Simulation summary

VNbS4, sheet, +2% uniaxial strain along a shortest lattice vector by PBE => a 3.348 Å, b-axis length 5.626 Å, average distance from each atom to its closest neighbor 2.413 Å, vertical height h between the lowest and highest atoms 3.087 Å, smallest first-neighbour distance of sulfur 2.397 Å, longest center-to-vertex distance in the S coordination polyhedron 2.475 Å
Pb₂ScTaO₆ (lead scandium tantalate) [P4/mmm], on the lattice of Ba2ScTaO6 by LDA => computed lowest direct bandgap 1.998 eV
TiCaBaO₄ [I4mm], +0.8% biaxial strain in the (100) plane by rigid-ion Morse (force field) => energy difference ΔE with respect to the unstrained lattice 0.969 meV atom⁻¹, mean biaxial stress (tension positive) 1.369 GPa
Sc2GaAl2N5 [R-3m] by PBEsol => incompressibility 231 GPa
ScTe (scandium monotelluride) [P6₃/mmc] by revTPSS => computed band gap 0.0 eV
Zr₃HfO₈ [C222] by PBEsol => computed band gap 3.9 eV
InY₃N₄ [R3̄m], -0.8% uniaxial strain along [0001] by r²SCAN => mean atomic volume 14 Å³/atom
Nb₄S₃Se₅ [P3m1], +3% biaxial strain in the (0001) plane, other dimensions held by r²SCAN (remark: doubtful: the average over energy may be far from the value at the Fermi level itself, and can even change the other way) => near-Fermi-level density of states (DOS, window half-width ≈ 0.4 eV) 0.715 states/eV per atom
InF₃ (indium(III) fluoride) [R3̄c] by HSE06@PBE => computed band gap 6.4 eV; vs observed: band gap 8.2 eV
ZnCd₅S₃Se₃ [P3m1], -1% biaxial strain in the (0001) plane by LDA => mean atomic volume 24 Å³/atom
ZnPtSeTe [P4/mmm], -2.4% uniaxial strain along [110] by PBEsol => near-Fermi-level density of states (DOS, window half-width ≈ 0.2 eV) 0.327 states/eV per atom, Fermi-surface average of vF 9.878 10⁵ m/s, stress along the uniaxial loading direction (positive for tension) -5.566 GPa
ZnPb₂F₆ [I4/mmm] by rVV10 => mean atomic volume 14 Å³/atom
BiBaLi [P6̄2m], +1% uniaxial strain along [0001] by PBE => strain averaged over the two transverse directions -0.319 %
SnZrS₂Se₂, sheet by LDA => ΔHf -0.8 eV/atom
TaMo5N6 [Cm] by r²SCAN (remark: doubtful: it includes the strain energy of another functional's geometry) => ΔHf -0.6 eV/atom
Al₃Sc₂BN₆ [P3m1] by PBE => mean atomic volume 11 Å³/atom
Ir₂GeSi [Pmn2₁] by SevenNet-l3i5 (machine-learned potential) => incompressibility 172 GPa
AlGaAsSb [P3m1], +1.6% uniaxial strain along [0001], other dimensions held by PET-OMAD-S (machine-learned potential) (remark: without LO-TO splitting) => highest phonon wavenumber at q = 0 (without LO–TO splitting) 314 cm⁻¹
AlBiTiScO₆ [R3], +1.6% biaxial strain in the (0001) plane by LDA => magnetic moment per atom 0.0 μB/atom
Ru₂LaRbO₆ [P4/mmm] by MACE-MPA-0 (machine-learned potential) (remark: without LO-TO splitting) => highest phonon wavenumber at q = 0 (without LO–TO splitting) 640 cm⁻¹
wurtzite boron phosphide by LDA => computed band gap 1.0 eV; vs observed: BP (sphalerite): band gap 2.1 eV (298 K, approximate)
ZnBa₂TeO₆ [Fm3̄m] by HSE06 => computed band gap 2.0 eV; vs observed: ZnBa2TeO6 (12-layer polytype, R-3m): band gap 3.52 eV (powder, UV-visible absorption)
ZnSiH₆ [Imma] by PET-OMat-S (machine-learned potential) => incompressibility 25 GPa
SnTiBa₂O₆ [Fm3̄m], at 9 GPa by r²SCAN => computed lowest direct bandgap 3.699 eV
BiNbLi₂S₆ [R3̄] by MACE-MPA-0 (machine-learned potential) (remark: doubtful: it relaxed to a cell whose proportions differ from the given one's by over 8%) => mean atomic volume 21 Å³/atom
W₂S₃Se [P3m1] by r2SCAN+rVV10 (remark: doubtful: it includes the strain energy of another functional's geometry) => ΔHf -0.9 eV/atom
MoNbHf₂N₄ [P3m1], -0.8% biaxial strain in the (0001) plane by PBE => strain perpendicular to the (0001) plane 0.474 %
TaTiRu3Co3 [P4mm], -3% biaxial strain in the (001) plane by LDA => near-Fermi-level density of states (DOS, window half-width ≈ 0.2 eV) 1.176 states/eV per atom
FeNiB [Ima2], +2.4% uniaxial strain along [010], other dimensions held by LDA => magnetic moment per atom 0.8 μB/atom
AuCoSb₄ [C2/m], on the lattice of CoAuBi4 by vdW-DF2 => near-Fermi-level density of states (DOS, window half-width ≈ 0.2 eV) 0.779 states/eV per atom
LuIn3 [Pm-3m], on the lattice of LaIn3 by MACE-MPA-0 (machine-learned potential) => longitudinal sound velocity vl (polycrystalline) 2.437 km s⁻¹, shear sound speed (polycrystalline) 1.450 km s⁻¹, ΘD (elastic) 158.3 K; vs observed: unstrained LuIn3 (AuCu3 type, Pm-3m): Debye temperature 151 K (single crystal, Bloch-Grüneisen fit to resistivity)
Ba2YMn3O8 [P4/mmm] by PBE+U => ΔHf -2.7 eV/atom